DFT results

LDA gives orthorhombic SiS2 a calculated band-gap energy of 2.54 eV.
PBEsol predicts that CaMg2CdO4 (Cmmm) (+3% biaxial strain in the (001) plane, other dimensions held) (remark: doubtful: two programs disagree under PBEsol) has a lowest zone-center optical phonon frequency (negative if imaginary) of -83.82 1/cm.
PBEsol gives Ba2ZrPbO6 (I4/m) (remark: doubtful) a directional harmonic mean hole mass ⟨1/mh*⟩⁻¹ of 2.668 mₑ.
PBEsol gives MgSnTe2 (R-3m) (at 1.5 GPa) (remark: without LO-TO splitting) a top zone-centre optical mode of 253 1/cm.
HISS predicts that Rb4PbP2 (R-3m) has a lowest zone-center optical phonon frequency (negative if imaginary) of -241.8 1/cm.
MACE-MPA-0 (machine-learned potential) gives SrNiCuZn (R3m) (remark: without LO-TO splitting) a top zone-centre optical mode of 214 1/cm.
evGW0@r²SCAN gives ordered Rb0.5Cs0.5Au2P (I-4m2) a calculated band-gap energy of 1.35 eV.
MS0 gives HfTaW2C4 (Cmmm) a density of states within about 0.2 eV of the Fermi energy of 0.339 states/eV per atom.
HSE06 gives MoP2 (Cmc21) (+2% biaxial strain in the (100) plane) a calculated band-gap energy of 0.00 eV. As measured, unstrained MoP2 (orthorhombic Cmc21) has a band gap of 0 eV (metallic, no gap).
LDA predicts that Mo4Al3Pt (Fmm2) has a density of states within about 0.2 eV of the Fermi energy of 0.578 states/eV per atom.
PBEsol gives Sn3Ge3S2Se2Te2 (Cm) a V/N of 25.0 Å³ per atom.
PET-OMat-S (machine-learned potential) gives HgZnS2 (Cm) a V/N of 23.3 Å³ per atom.
v2-sregTM gives CdSc2O4 (Fd-3m) a calculated band-gap energy of 3.01 eV.
PBEsol predicts that TiIn4N5 (I-4m2) has an elastic stiffness coefficient c33 of 190.8 GPa, an elastic stiffness coefficient c44 of 62.15 GPa, a polycrystalline Poisson's ratio ν (Hill average) of 0.343, a longitudinal sound speed in the polycrystalline material of 5.701 km/s, an isotropic aggregate VS of 2.785 km/s and a Debye temperature from elastic constants of 379.5 K.
PBEsol gives K2AgCuTe2 (P-6m2) a me* of 0.07 mₑ.
HSE06 predicts that Ba2SrO3 (Cmcm) (at 6 GPa) has a calculated min. direct gap of 4.057 eV.
PBEsol predicts that RbKS (P42/mmc) has a directional harmonic mean hole mass ⟨1/mh*⟩⁻¹ of 2.414 mₑ, a Hill shear modulus of 8.42 GPa, an aggregate Young's modulus Y (VRH) of 21.97 GPa, an elastic stiffness coefficient c11 of 29.89 GPa and an elastic stiffness coefficient c12 of 15.00 GPa.
r²SCAN+rVV10 gives CaCoOS (Cmc21) a V/N of 16.4 Å³ per atom.
rVV10 predicts that ordered Sn2Te2Se0.5S0.5 (P2/m) has a V/N of 30.6 Å³ per atom.
PET-MAD-S 1.6 (machine-learned potential) predicts that ordered Cs0.5Na0.5MgSb0.75As0.25 (I4mm) has a ΔHf of -0.69 eV atom⁻¹.
PBEsol gives MgCd2ZnSe4 (Pmm2) a V/N of 26.1 Å³ per atom.
r²SCAN gives ordered BaS0.25Se0.75 (Cmmm) (-1.2% biaxial strain in the (100) plane) a distance from barium to the furthest atom in its first coordination sphere of 3.327 Å and a strain along the (100) plane normal of 0.887 %.
SCAN predicts that MnPtNi2 (P4/mmm) has a magnetic moment of 1.37 μB per atom.
PBEsol predicts that Pt2Zn2Ga (P-3m1) (remark: without LO-TO splitting) has a top zone-centre optical mode of 224 1/cm.
OFR2 predicts that WTe2 (R3m) has a calculated band-gap energy of 1.01 eV. Experiment gives WTe2 (1T' monolayer, Pmn21) a band gap of 0.06 eV (monolayer, film, ARPES).
PBEsol gives HfTaC2 (Pmmn) (remark: without LO-TO splitting) a top zone-centre optical mode of 660 1/cm.
HSE06+D3(BJ) gives PtClBr3 (Cc) a calculated min. direct gap of 2.227 eV and a directional harmonic mean hole mass ⟨1/mh*⟩⁻¹ of 1.863 mₑ.
r²SCAN gives TaNbCo2Ge2 (P-4m2) a low-frequency dielectric constant of 29.6.
GFN1-xTB (tight binding) predicts that PbSe2 (I4/mcm) (-0.75% biaxial strain in the (001) plane) (remark: without LO-TO splitting) has a top zone-centre optical mode of 303 1/cm.
HSE06 predicts that Na2YSbTe4 (P2/m) has a calculated min. direct gap of 1.702 eV.
r²SCAN predicts that Ti2ZnPb (P4/mmm) (on the lattice of Ti2ZnGa) (remark: without LO-TO splitting) has a top zone-centre optical mode of 350 1/cm.
PBEsol predicts that ordered Ga0.25Al0.75As0.25Sb0.75 (P3m1) (-1.2% uniaxial strain along [0001]) has a total energy per atom referenced to zero strain of 1.361 meV/atom and an axial stress under uniaxial loading (tensile positive) of -1.283 GPa.